Formula  Symmetry  Theory  V/N [A^3/atom]  expt.
ZnHf(CN₂)₃  P6̄c2  r²SCAN  13.1  -
PdBeSi  F-43m  r²SCAN  14.2  -
ThNCl  R-3m  HSE  24.0  -
FeSe  P4/nmm  r²SCAN  22.3  volume 19.65 Å³/atom (293 K, diffraction)
NaRaCoH₆ (sodium radium cobalt hydride)  F4̄3m  r²SCAN  13.0  -
Ti6C2O  P-31m  r²SCAN  12.7  -
RbCl3  I4/mcm  r²SCAN+rVV10  30.0  -
Ti-Ta-Au compound Ti₂TaAu  Fm3̄m  r²SCAN  16.7  -